Simulation summary

DFT-PBE predicts that Au2In4Ag3Sn in Amm2 (remark: doubtful) has a DOS within ~0.4 eV of EF of 0.366 states/eV per atom.
r2SCAN+rVV10 predicts that a (100)-oriented surface of SrIn2Al2 in Imm2 (film thickness 7.1 Å) has a DOS within ~0.2 eV of EF of 0.547 states/eV per atom.
SevenNet-0 (machine-learned potential) gives a (010)-oriented surface of ordered Sn0.5Ge0.5O2 in Cmmm (film thickness 13.3 Å) a surface energy per unit area of 0.92 J/m².
DFT-PBE gives Cs2SnI6 double perovskite an atomic volume of 48.5 Å3/atom. Experiment gives it a volume of 43.67 Å³/atom (293 K, diffraction).
DFT-PBEsol gives the (11-20) surface of InAlPBi in R3m (6.5 Å film) a mean NN distance of 2.493 Å, a geometric slab thickness excluding atomic radii of 5.106 Å and a smallest interatomic separation of 2.320 Å.
HSE06@PBE predicts that a sheet of In2SeS in Cm (2 layers) has a calculated band gap Eg of 1.83 eV.
DFT-PBE predicts that Hf3Nb5C7N in Amm2 has an atomic volume of 11.6 Å3/atom.
DFT-PBEsol gives ZrVP in Pnma a unit cell dimension a of 6.566 Å, a lattice constant b of 3.485 Å, a unit-cell parameter c of 7.827 Å, a ρ of 6.420 g cm⁻³, a mean NN distance of 2.497 Å and a smallest interatomic separation of 2.424 Å. In experiments on it, a = 6.602, b = 3.538, c = 7.908 Å (diffraction, on the paper's own axes).
PET-OMat-S (machine-learned potential) predicts that HfPtS4 in P2/m (remark: doubtful: it includes the strain energy of another functional's geometry) has a formation enthalpy of -0.88 eV per atom.
DFT-PBE gives In3Ga3Al2P8 in C2 a me* of 0.12 m0.
DFT-PBEsol predicts that SnGe in F-43m (remark: doubtful) has a DOS within ~0.2 eV of EF of 0.048 states/eV per atom.
HSE06@PBE gives a (11-20)-oriented surface of BAlNP in R3m (film thickness 7.9 Å) a conduction band minimum below the vacuum level of 3.86 eV.
DFT-PBE gives a (100)-oriented surface of ordered W0.5Mo0.5Si2 in C2/m (film thickness 15.6 Å) (remark: doubtful: it includes the strain energy of another functional's geometry) a surface energy per unit area of 2.43 J/m².
DFT-PBEsol predicts that a (001)-oriented surface of rock salt TiN in Fm-3m (film thickness 8.5 Å) has a DOS within ~0.2 eV of EF of 0.523 states/eV per atom.
hybrid DFT (HSE06) predicts that the (100) surface of Ge5Si in Imm2 (8.0 Å film, hydrogen-capped) has a calculated direct band gap of 1.915 eV.
PET-MAD-S 1.6 (machine-learned potential) gives Ga4Al2SbP2N3 in Pm a formation enthalpy of -0.39 eV per atom.